## tetragonal Ti2Fe2CoPtAl2 (P-4m2)
r²SCAN results
largest spin moment within a sphere: 1.59 μB

## rhombohedral K3U4O12 (R-3m)
r²SCAN+U results
largest spin moment within a sphere: 0.92 μB

## tetragonal CsMnP (P4/nmm)
r²SCAN+rVV10 results
largest spin moment within a sphere: 3.88 μB
observed: ordered moment 3.55 μB (powder, for Mn, 5 K, neutron diffraction)

## BaLaNiSe3 (Cmcm)
r²SCAN+rVV10 results
largest spin moment within a sphere: 0.87 μB